DFT results

## AuLi2AsO4 (P-42m)
SevenNet-l3i5 (machine-learned potential) results
volume: 13.1 Å³/atom

## In2Ga4As5Sb (P3m1), +1% uniaxial strain along [11-20]
r2SCAN results
volume: 25.8 Å³/atom

## HfNb2CN2 (C2/m)
PBEsol results
volume: 11.0 Å³/atom

## Ga2B2PSb3 (R3m)
PBEsol results
volume: 20.9 Å³/atom

## TaMo6 (Fmmm)
PBE results
volume: 16.1 Å³/atom

## FeNiSn2 (P6/mmm)
PET-OMat-S (machine-learned potential) results
volume: 17.8 Å³/atom

## FePtPd2 (F-43m)
EAM (force field) results
volume: 13.8 Å³/atom

## face-centered cubic platinum
PBE results
volume: 15.6 Å³/atom
experimental value: volume = 15.09 Å³/atom (diffraction)

## GeSiO4 (P6_3), at 12 GPa
rigid-ion Morse (force field) results
volume: 14.7 Å³/atom

## cubic strontium titanate (Pm-3m), +3% biaxial strain in the (001) plane
PET-OMat-S (machine-learned potential) results
volume: 12.8 Å³/atom
experimental value: unstrained SrTiO3 (Pm-3m): volume = 11.85 Å³/atom (diffraction)

## Mg2TiHfO6 (R3)
MACE-MPA-0 (machine-learned potential) results
volume: 11.2 Å³/atom

## WC-type niobium nitride, at 5 GPa
PBE results
volume: 10.8 Å³/atom
experimental value: NbN (P-6m2) at ambient pressure: volume = 10.44 Å³/atom (diffraction)

## NiPtAg6Cu8 (Pm), -1.2% biaxial strain in the (010) plane
PET-OMAD-S (machine-learned potential) results
volume: 13.5 Å³/atom

## Sr2TaTiO6 (Fm-3m)
PBEsol results
volume: 12.5 Å³/atom

## MnFeB8 (P2/m), -1% uniaxial strain along [001]
PBE results
volume: 7.2 Å³/atom

## delafossite LuAgO2
PET-OMat-S (machine-learned potential) results
volume: 15.7 Å³/atom

## Eu4Au9Cd13 (P-6m2)
PBE+U results
volume: 24.4 Å³/atom

## HfNbCN (P3m1)
PBEsol results
volume: 11.2 Å³/atom

## TaNbO5 (Pmc2_1)
PW91 results
volume: 17.4 Å³/atom

## Mg3SeTe2 (P3m1)
CHGNet 0.3.0+D3(BJ) (machine-learned potential) results
volume: 30.3 Å³/atom

## HfTi3O8 (C2/m), -0.75% uniaxial strain along [001]
GFN1-xTB (tight binding) results
volume: 9.7 Å³/atom

## Al2ScInN4 (P2/m)
MACE-MPA-0 (machine-learned potential) results
volume: 10.4 Å³/atom

## AlB2-type lutetium diboride
PBEsol results
volume: 10.9 Å³/atom
experimental value: volume = 11.26 Å³/atom (diffraction)

## rocksalt hafnium carbide (Fm-3m), -1% biaxial strain in the (001) plane
SevenNet-0 (machine-learned potential) results
volume: 12.4 Å³/atom

## Cd3ZnS4 (P-43m)
PET-OMat-S (machine-learned potential) results
volume: 24.5 Å³/atom

## SnSiGe2 (P-4m2), +1% biaxial strain in the (001) plane
GFN1-xTB (tight binding) results
volume: 25.4 Å³/atom

## Hg4SSeTe2 (Cm)
PET-OMat-S (machine-learned potential) results
volume: 32.9 Å³/atom

## ScBN2 (C2/m), +2.4% biaxial strain in the (001) plane
PBE results
volume: 9.6 Å³/atom

## Ga2PAs (P-4m2), -0.5% biaxial strain in the (100) plane
r2SCAN results
volume: 21.3 Å³/atom

## NaYZr2O6 (Amm2)
PBE results
volume: 14.3 Å³/atom

## trigonal Se (P3221), at 1 GPa
PBE+D3(BJ) results
volume: 23.5 Å³/atom
experimental value: Se (P3221) at ambient pressure: volume = 27.10 Å³/atom (diffraction)

## Sn2CSe6 (C222)
PBE results
volume: 35.1 Å³/atom